DFT results

1. KPF6 in Fm-3m: DFT (PBEsol) calculated minimum direct band gap 7.291 eV
2. Cs-Au compound CsAu in Fm-3m: MN15-L calculated minimum direct band gap 1.792 eV
3. Sn3GeSe4 in Pm: r2SCAN meta-GGA calculated minimum direct band gap 1.196 eV
4. zinc lead sulfide ZnPb3S4 in C2/m: HSE06 hybrid DFT (remark: doubtful: it relaxed to a cell whose proportions differ from the given one's by over 8%) calculated minimum direct band gap 1.736 eV, direction-averaged hole mass mh (harmonic mean) 0.297 m_e, Hill shear modulus 16.84 GPa, E_VRH 41.18 GPa, ν (Hill average) 0.222, longitudinal wave velocity of the polycrystalline aggregate 2.694 km/s
5. ScHfSbO6 in P312: HSE06 hybrid DFT calculated minimum direct band gap 4.930 eV
6. AgBO2 in I-42d: r2SCAN+D4 calculated minimum direct band gap 2.070 eV
7. Sr4Po3S in Pm-3m: DFT (PBEsol) calculated minimum direct band gap 1.560 eV
8. bismuth gallium sulfide BiGaS3 in P21/m: r2SCAN meta-GGA calculated minimum direct band gap 1.946 eV
9. PbCd3SSe3 in Pmm2: HSE06 hybrid DFT calculated minimum direct band gap 2.198 eV
10. indium oxide In2O3 in C2/m: r2SCAN+D3(BJ) calculated minimum direct band gap 1.321 eV; vs experimental value: In2O3 (cubic bixbyite, Ia-3): band gap = 2.7 eV (single crystal, photoemission)
11. Cd5ZnS5Se in P3m1: HSE06 hybrid DFT calculated minimum direct band gap 2.169 eV
12. ordered W0.25Mo0.75S2 in P-6m2: HISS calculated minimum direct band gap 1.931 eV
13. tin sulfide SnS2 in R-3m, biaxially strained by +1.6% in the (0001) plane, cell otherwise fixed: N12-SX calculated minimum direct band gap 2.525 eV; vs experimental value: unstrained SnS2 (P-3m1): smallest direct gap = 2.88 eV (optical measurement)
14. ordered GeZr0.5Ti0.5O4 in Cmm2: DSH calculated minimum direct band gap 4.632 eV
15. sodium rhodium selenide NaRhSe2 in R3m, using the AgRhSe2 cell parameters: TASK calculated minimum direct band gap 1.531 eV
16. RbNaTeCl6 in P312, uniaxial strain ε = -2.4% along [1-100]: TASK calculated minimum direct band gap 3.972 eV
17. ordered Hg0.25Mg0.75S0.5Se0.5 in Pmm2: LDA+U calculated minimum direct band gap 1.196 eV
18. ordered AlP0.75As0.25 in P3m1: HSE06 hybrid DFT calculated minimum direct band gap 2.802 eV
19. Te4As3PI4 in P3m1, uniaxial strain ε = +2.4% along [1-100]: r2SCAN+D3(BJ) calculated minimum direct band gap 1.117 eV
20. Al4NP3 in P-4m2, using the Ga4NP3 cell parameters: DFT (PBEsol) calculated minimum direct band gap 0.925 eV
21. FeAsS in P21/c, at 3 GPa: DFT (PBEsol) calculated minimum direct band gap 0.950 eV; vs experimental value: FeAsS (P21/c) at ambient pressure: band gap = 0.78 eV
22. Ga2AlSbTe3 in Cm, on the lattice of Ga2AlAsTe3: SG4 (remark: doubtful: the gap is so narrow that the bands may be crossed or inverted) calculated minimum direct band gap 0.285 eV
23. cesium magnesium copper selenide CsMgCuSe2 in Cmme: DD-RSH-CAM calculated minimum direct band gap 4.494 eV
24. Al4NAs2P in P3m1: HISS calculated minimum direct band gap 0.964 eV, direction-averaged hole mass mh (harmonic mean) 0.358 m_e
25. In2TeSe in Cm, +3% uniaxial strain along [010], other dimensions held: HISS+SOC calculated minimum direct band gap 1.567 eV
26. ordered LiBeP0.5Sb0.5 in P4mm: HSEsol calculated minimum direct band gap 1.422 eV, direction-averaged hole mass mh (harmonic mean) 0.268 m_e
27. BaPbBO3Br in P3, biaxially strained by +2.4% in the (0001) plane, cell otherwise fixed: DFT-LDA calculated minimum direct band gap 3.877 eV
28. Ga2BP3 in P3m1, -2.4% uniaxial strain along [0001]: DFT (PBEsol) calculated minimum direct band gap 0.818 eV
29. HfZr2SiO8 in I-42m, at 5 GPa: r2SCAN meta-GGA calculated minimum direct band gap 5.053 eV
30. ZnAl2GeN4 in Pm: LC-ωPBE calculated minimum direct band gap 8.433 eV
31. magnesium zinc oxide Mg6ZnO7 in Immm: HSE12 calculated minimum direct band gap 6.120 eV
32. TiN2O6F2 in P-3: HSE06+D3 calculated minimum direct band gap 4.380 eV